Within DFT (r2SCAN), the Hf3Al3N(110) surface (Fd-3m, no. 227) is found to have a surface energy per unit area of 1.93 J m⁻².
Ta2Al4C5 (R-3m, no. 166) was studied in anisotropic Eliashberg theory in PBEsol, with spin-orbit coupling, where its anisotropic Migdal–Eliashberg critical temperature Tc with spin–orbit coupling (SOC) equals 3.7 K.
Within DFT (r2SCAN), the Mg5Rh6Ge(001) surface (Immm, no. 71) is found to have a surface energy per unit area of 1.71 J m⁻².
AuSb3 (R-3m, no. 166) was studied in r²SCAN+rVV10, where its ρ equals 9.15 g/cm3, its energy relative to the most stable decomposition products equals 43 meV/atom, its cohesive energy per atom equals 3.05 eV atom⁻¹ and its Fermi-level density of states equals 0.45 per eV per atom.
lanthanum lutetium oxide (LaLuO3) (Pnma, no. 62) was studied in Boltzmann equation in r²SCAN, where its wave-like tunneling fraction of the lattice thermal conductivity at 300 K from the Boltzmann transport equation with r2SCAN equals 16.13 %, its r2SCAN Boltzmann-transport lattice thermal conductivity anisotropy (highest/lowest direction) at 300 K equals 1.05, its worst-direction phonon thermal conductivity kph at 300 K (Boltzmann transport, r2SCAN) equals 2.79 W m-1 K-1, its mean phonon Γ/ω at 300 K (r2SCAN BTE) equals 4.11 % and its mean κ_lat at T = 300 K obtained by solving the phonon Boltzmann equation with r2SCAN force constants equals 2.86 W m-1 K-1.
Within r²SCAN+rVV10, La3RuAg (Pnma, no. 62) is found to have a modulus of rigidity of 9 GPa and an elastic modulus of 25 GPa.
Within r²SCAN+rVV10, the PbGeS2(11-20) surface (R3m, no. 160) is found to have a surface energy per unit area of 0.44 J m⁻².
Within DFT (r2SCAN), Ba2Cd3Bi4 (Cmce) is found to have an atomic volume of 32.3 Å³/atom.
Within r²SCAN+U, HoCrTeO6 (P-31c, no. 163) is found to have a ρ of 6.69 g/cm3 and an energy relative to the most stable decomposition products of -10 meV/atom.
ScAlCO (P63mc, no. 186) was studied in AMSET without the carriers' screening of phonons (r²SCAN's bands fitted to HSE06's, with spin-orbit coupling), where its AMSET electron drift mobility at T = 300 K equals 151 cm²/Vs, its maximum n-type power factor at 300 K (AMSET) equals 16.9 μW/(cm K²), its AMSET-predicted Seebeck coefficient α at 300 K for 10¹⁹ cm⁻³ electron doping equals -323 uV/K, its peak n-type ZT at 300 K with an assumed lattice thermal conductivity equals 0.45, its AMSET-calculated n-type mobility at 300 K along the axis with the second-highest mobility equals 207 cm²/Vs and its Fröhlich scattering rate for electrons in the pristine material at 300 K equals 16.6 per ps.
Within r²SCAN+DMFT at 600 K with a fixed double counting, paramagnetic, with an assumed rate for phonons, CaTm3Mn4Si4 (P4mm) is found to have a ρ(T = 600 K) calculated within DMFT of 249 micro-ohm cm and a S (DMFT, 600 K) of -5 uV/K.
Within DFT (r2SCAN), cadmium silicon phosphide chalcopyrite (temperature: 600, carriers: holes, doping: 19) is found to have a best-to-worst-axis S²σ ratio at 600 K from AMSET, at the hole concentration that maximises the best-axis S²σ of 1.3, a dimensionless figure of merit at 600 K, optimized over hole concentration, for an assumed phonon thermal conductivity of 0.85, a deformation potential E_def of the valence band of 1.0 eV and a high-frequency dielectric constant ε∞ used in the AMSET calculation of 9.6.
Within r²SCAN+rVV10, Ruddlesden-Popper Ba2ZrO4 (I4/mmm) is found to have a ρ of 6.08 g/cm3, an energy relative to the most stable decomposition products of -8 meV/atom and a cohesive energy per atom of 6.57 eV atom⁻¹.
Within Boltzmann equation in r²SCAN, Ca3SnSe4 (P4/mmm, no. 123) is found to have a wave-like tunneling fraction of the lattice thermal conductivity at 300 K from the Boltzmann transport equation with r2SCAN of 7.94 %, a r2SCAN Boltzmann-transport lattice thermal conductivity anisotropy (highest/lowest direction) at 300 K of 2.25, a worst-direction phonon thermal conductivity kph at 300 K (Boltzmann transport, r2SCAN) of 1.68 W m-1 K-1, a mean phonon Γ/ω at 300 K (r2SCAN BTE) of 3.91 % and a mean κ_lat at T = 300 K obtained by solving the phonon Boltzmann equation with r2SCAN force constants of 3.08 W m-1 K-1.
Na3Mg2SbO6 (C2/m, no. 12) was studied in hybrid DFT (HSE06), where its calculated band gap equals 5.21 eV.
Ti10Sn3Sb3 (P-62m) was studied in r²SCAN+rVV10, where its formation energy equals -0.50 eV atom⁻¹.
Within DFT (r2SCAN), Zr5Sb3N (P63/mcm, no. 193) is found to have a bulk elastic modulus of 129 GPa.
TiMo3Mn2B4 (Amm2, no. 38) was studied in r²SCAN+DMFT at 600 K with a fixed double counting, paramagnetic, from the conductivity under 0.5 eV, where its effective plasma frequency ωp from the DMFT optical spectral weight below 0.5 eV equals 4.74 eV.
Sr3GeO5 (P4/ncc, no. 130) was studied in r²SCAN with independent particles and HSE06's gap, at long wavelengths, where its zero-frequency birefringence at the independent-particle level equals 0.013 and its long-wavelength refractive index (IPA) equals 1.77.
K2Cu5Te5 (Cmcm, no. 63) was studied in Meep, on r²SCAN+rVV10, where its wire-grid polarizer extinction ratio at 248 nm equals 33.7 dB and its wire grid polarizer transmission (248 nm) equals 44 %.
NdTa3O9 (P21/m, no. 11) was studied in DFT (r2SCAN), where its atomic volume equals 12.9 Å³/atom. Experimentally, it has a volume of 12.79 Å³/atom (diffraction).
ilmenite-type magnesium metastannate (R-3, no. 148) was studied in DFT (r2SCAN), where its r2SCAN-BTE κl ∥ a at 300 K equals 14.05 W m-1 K-1, its lattice thermal conductivity along the b axis at 300 K (BTE, r2SCAN) equals 14.05 W m-1 K-1, its κph ∥ c (300 K, BTE, r2SCAN) equals 13.12 W m-1 K-1, its MFP below which phonons contribute 50% of κ_lat at 300 K (r²SCAN, BTE) equals 93.4 nm, its directionally averaged lattice thermal conductivity κl at 300 K for a monoisotopic composition (Peierls–Boltzmann equation, r2SCAN) equals 14.07 W m-1 K-1 and its four-phonon scattering fraction for heat-carrying modes at 300 K from the Boltzmann transport equation with r2SCAN equals 3.5 %. When MgSnO3 (phase not stated) is measured, the thermal conductivity is 0.0761 W/(cm K) (317.3 K, bulk density 5.18 g/cm3, water absorption 0.26%).
the TlBa2TaO6(100) surface (Fm-3m, no. 225) was studied in DFT (r2SCAN), where its surface energy per unit area equals 1.07 J m⁻².
Within Boltzmann equation in r²SCAN+U, with Li's mass set to 9.4, LiCr(CO3)2 (R-3, no. 148) (temperature: 300, grain: 20, mass of: Li, mass: 9.4) is found to have an average phonon linewidth-to-frequency ratio at 300 K from the r2SCAN+U Boltzmann transport equation with the mass of one element modified of 2.30 %, an interband tunnelling share of the lattice thermal conductivity at 300 K (Boltzmann equation, r²SCAN+U, modified mass for one element) of 3.32 %, a ratio of four-phonon to total scattering for heat-transporting modes at T = 300 K in an r2SCAN+U BTE calculation with the mass of one atomic species altered of 15.4 % and a mean free path above which phonons carry half of the heat at 300 K (Boltzmann transport equation, r²SCAN+U, altered mass for one element) of 22.5 nm.